{"compound": "TaNb2N3", "space_group": "P-6m2", "system": "neutral Va_Ta center, 24-atom cell, chemical potentials of the pure elements", "method": "r2SCAN meta-GGA", "remark": "doubtful: it includes the strain energy of another functional's geometry", "formation enthalpy [eV]": 4.06}
{"compound": "CdZnSe2", "space_group": "Pmc21", "system": "(010) surface, 21.6 Å film", "method": "r2SCAN meta-GGA", "surface energy γ [J/m2]": 0.36}
{"compound": "SrCuSb", "space_group": "P63/mmc", "method": "r2SCAN meta-GGA", "cell parameter a [Å]": 4.509, "unit-cell parameter c [Å]": 8.895, "measured": "a = 4.52, c = 8.81 Å (single crystal, single-crystal X-ray photographs)"}
{"compound": "WMo5", "space_group": "P2/m", "method": "DFT (PBEsol)", "N(E) within ~0.4 eV of EF [states/eV per atom]": 0.610}